Calculated properties

* Mo$_2$WNbS$_8$ (P$\bar{6}$m2): optB88-vdW bulk modulus 61 GPa
* Hf$_2$N$_2$O (C2/c): PBE0@PBE calculated smallest direct gap 4.056 eV
* HfSiTe (P4/nmm), (100) surface plane, 5.5-Å-thick slab: PBE (remark: doubtful) density of states within about 0.2 eV of the Fermi level 0.481 states/eV per atom
* CdPbSSe (R3m): PET-OMAD-S (machine-learned potential) volume 23.8 Å³/atom
* Cu$_2$Ag (P$\bar{3}$m1), (11$\bar{2}$0) surface plane, 4.0-Å-thick slab: PBEsol surface energy 1.46 J/m2
* delta-Ni$_2$Al$_3$ (P$\bar{3}$m1), (0001) surface plane, 19.6-Å-thick slab: PW91 surface energy 1.75 J/m2
* Co$_2$W$_2$BP (Pmn2$_1$), (010) surface plane, 11.7-Å-thick slab: PBEsol work function 5.04 eV
* YCl3 (C2/m), sheet, 2 layers: HSE06@PBE calculated smallest direct gap 6.434 eV
* Al$_3$GaSb$_3$Bi (Pmm2): PBE+D3(BJ) mean electron mass 0.12 m_e
* HfTiSe2Te2 (Pm), sheet, 2 layers: r2SCAN+D3(BJ) mean distance to the nearest neighbour 2.655 Å, height between the outermost atoms 9.793 Å, mean spacing of the layers 6.485 Å
* CaSi, (001) surface slab, t ≈ 8 Å, outermost Ca atoms replaced with Y: PBEsol work function 3.32 eV
* VWS₄ (C2/m), two-dimensional structure, thickness 1 layer: PBE+rVV10L work function 5.86 eV
* Lu4MgHgS8 (F-43m): PBE (remark: doubtful: it includes the strain energy of another functional's geometry) energy of formation -1.71 eV/atom
* Al4PAs3 (Amm2), neutral P-on-As antisite (site 2 of 2), 64-atom cell, from the pure elements: LDA (remark: doubtful: it includes the strain energy of another functional's geometry) defect formation energy -0.22 eV
* NiFeB$_2$ (Amm2), neutral B vacancy defect (site 1 of 2), 24-atom supercell: PBEsol largest shift of a host atom 0.080 Å
* SiO$_2$, (0001) surface slab, approximately 9 Å thick: WC ionization energy 8.40 eV
* Ge$_2$BiSbTe$_5$ (Cm): PBEsol density 6.708 g/cm³, mean distance to the nearest neighbour 2.865 Å, lattice constant a 13.45 Å, lattice constant b 6.058 Å, lattice constant c 9.515 Å, β of the conventional cell 134.6 °
* tetragonal GaAgS$_2$, (110) surface plane, 7.9-Å-thick slab: HSE06@PBE electron affinity 3.88 eV
* HfNbSe4, Br substituting for Se (next to 1 Hf and 2 Nb) in a sheet, 12.5% Br: PBEsol (remark: doubtful: the cells may differ in a second way, such as a distortion that only some of them made, so their differences needn't come from the stated change) work function 5.21 eV
* Li$_2$Ba$_2$CS (P$\bar{6}$m2), (11$\bar{2}$0) surface plane, 8.3-Å-thick slab: r²SCAN ionization energy 2.25 eV
* vacancy-ordered double perovskite Cs2SnCl6 (Fm-3m), (111) surface, 18.6 Å film: PBEsol+D3(BJ) ionization energy 6.78 eV
* rutile GeO$_2$, (001) surface plane, 7.2-Å-thick slab: revTPSS (remark: doubtful: it includes the strain energy of another functional's geometry) surface energy 2.25 J/m2
* ordered Al$_{0.5}$Ga$_{0.5}$F$_3$ (R$\bar{3}$): PET-MAD-S 1.6 (machine-learned potential) bulk modulus 43 GPa
* NbS2Br2 (P-1): rev-vdW-DF2 calculated band gap 1.38 eV
* AlGaO$_3$ (R3m), isolated sheet, 1L nanosheet: LDA calculated smallest direct gap 2.222 eV; vs experimental value: AlGaO3 (alloy, R-3c): band gap 6.45 eV (film, XPS energy-loss onset)
* ordered Hf$_{0.5}$Zr$_{0.5}$Fe$_2$ (P$\bar{6}$m2), neutral Hf vacancy defect, 36-atom supercell: r2SCAN+rVV10 density of states within about 0.4 eV of the Fermi level 0.600 states/eV per atom, spin polarisation near the Fermi level -17.55 %, net spin moment of the cell 41.51 μB, largest spin moment on one atom 2.398 μB
* HfZrS$_2$Se$_2$ (P$\bar{3}$m1), neutral interstitial H atom, 24-atom supercell: LDA (remark: doubtful) net spin moment of the cell 0.218 μB, largest spin moment on one atom 0.032 μB
* Sn$_3$TiS$_6$Se$_2$ (Cm): GLLB-SC calculated widest gap near the Fermi level 0.775 eV, calculated gap between filled and empty levels 0.775 eV
* Ta$_2$ScYO$_8$ (P2), Mo replacing Ta (site 1 of 2), 1-in-4 replacement: PBEsol lattice constant a 4.999 Å, lattice constant b 5.518 Å, lattice constant c 5.154 Å, mean distance from the doped site to its 6 nearest neighbours 1.985 Å, change in volume per atom -2.248 %
* cubic perovskite SrTaO3 (Pm-3m): revPBE calculated band gap 0.00 eV
* ordered Cd$_{0.25}$Zn$_{0.75}$S (P3m1), Bi replacing S (site 4 of 8), 4.17% Bi-doped: PBEsol lattice constant a 3.877 Å, lattice constant c 25.75 Å, mean distance from the doped site to its 4 nearest neighbours 2.621 Å, change in volume per atom 1.976 %
* Zn$_4$SnO$_5$ (I$\bar{4}$): PBEsol calculated band gap 0.93 eV